crystal, space group, system, theory, remark, top optical phonon [cm-1], measured
cuprite (Cu2O), -, "+4.5% uniaxial strain along [110], other dimensions held", PBEsol, without LO-TO splitting, 616, "unstrained Cu2O (cuprite, Pn-3m): highest zone-centre phonon = 605 cm⁻¹ (single crystal, infrared reflectance with Kramers-Kronig transformation)"
ordered Sn0.5Si0.5O2, Cmmm, -, PBE, doubtful; without LO-TO splitting, 804, -
AlN, -, on the lattice of GaN, SevenNet-0 (machine-learned potential), without LO-TO splitting, 634, "AlN (F-43m): highest zone-centre phonon = 646 cm⁻¹ (film, infrared spectroscopic ellipsometry)"
Mn2IrCo, C2/m, -, PET-OMat-S (machine-learned potential), not the ground state; without LO-TO splitting, 266, -
ordered Si0.5Ge0.5, P63/mmc, -2.4% uniaxial strain along [11-20], PBEsol, without LO-TO splitting, 475, "Si0.5Ge0.5 (diamond-type random alloy, Fd-3m): highest zone-centre phonon = 490 cm⁻¹ (film, 300 K, Raman scattering)"
TiNb2CN2, I4mm, -, MACE-MPA-0 (machine-learned potential), without LO-TO splitting, 615, -
2H-CuGaO2, P63/mmc, +1.6% biaxial strain in the (0001) plane, PBE, without LO-TO splitting, 710, "unstrained CuGaO2 (rhombohedral delafossite, R-3m): highest zone-centre phonon = 729 cm⁻¹ (Raman spectroscopy)"
orthorhombic SiS2, -, "+2.4% biaxial strain in the (001) plane, other dimensions held", r2SCAN+D4, without LO-TO splitting, 625, "unstrained SiS2 (bulk chain structure of edge-sharing tetrahedra, Ibam): highest zone-centre phonon = 630 cm⁻¹ (Raman)"
RhCo3, Cmmm, -, PBE, without LO-TO splitting, 243, -
Ba2OCl2, Cmmm, on the lattice of Ba2OBr2, PBE, without LO-TO splitting, 340, -
In2GaAs3, I-4m2, -1.2% biaxial strain in the (001) plane, PBEsol, without LO-TO splitting, 244, -
Ga2AlN2Sb, P3m1, -, PBEsol, without LO-TO splitting, 648, -